DFT results

Calculations on Sn2SrPbO6 in P-6m2 with DFT (PBEsol) yield a cell volume per atom of 15 Å3/atom. With DFT (PBE), we obtain for Cs3KAg2Sb2 in Pm (+1.5% biaxial strain in the (001) plane) a cell volume per atom of 42 Å3/atom. Calculations on 2H-WSe2 in P63/mmc with SevenNet-l3i5+D3(BJ) (machine-learned potential) yield a cell volume per atom of 20 Å3/atom. Experimentally, it has a volume of 20.26 Å³/atom (diffraction). With r2SCAN meta-GGA, we obtain for NbSiC2 in P-4m2 a cell volume per atom of 12 Å3/atom. Calculations on SnHf2SiO8 in Imm2 with DFT (PBEsol) yield a cell volume per atom of 11 Å3/atom. With DFT (PBE), we obtain for GeSi5 in Cmc21 a cell volume per atom of 22 Å3/atom. Calculations on SnTiBa2O6 in P4/mmm (+0.5% equibiaxial strain in (001)) with PET-OMat-S (machine-learned potential) yield a cell volume per atom of 14 Å3/atom. With DFT (PBEsol), we obtain for 4H-CdTe in P63mc a cell volume per atom of 34 Å3/atom. Experimentally, CdTe (F-43m) has a volume of 34.01 Å³/atom (diffraction).